K3Na2SnAs3 (Cmce): calculated and measured properties

Volume. Calculations give 29.08 Å³/atom with r2SCAN+rVV10. In the lab it is 29.71 Å³/atom (diffraction).